DFT results

Compound	Symmetry	Case	Method	Volume [Å³ per atom]	experiment
KGdTe4	P4/nbm	-	PET-OMat-S (machine-learned potential)	35	volume 33.85 Å³/atom (diffraction)
HfTi2Ga4	Immm	P = 8 GPa	DFT-HSE06	16	-
MgTe (magnesium telluride)	R3m	-	PET-OMat-S (machine-learned potential)	35	MgTe (P63mc): volume 33.00 Å³/atom (diffraction)
ScI3 (scandium triiodide)	P6_3/m	-	PBEsol+U	41	-
NiCu5Al4	P3m1	-	DFT-HSE06	14	-
Sc2Y2GaN5	R-3m	-	PET-OMat-S (machine-learned potential)	12	-
LaTeSe2O	P4/nmm	+2.25% (001) biaxial strain	DFT-PBEsol	24	-
Ca2PbCl6	P-31m	-	PET-OMAD-S+D3(BJ) (machine-learned potential)	27	-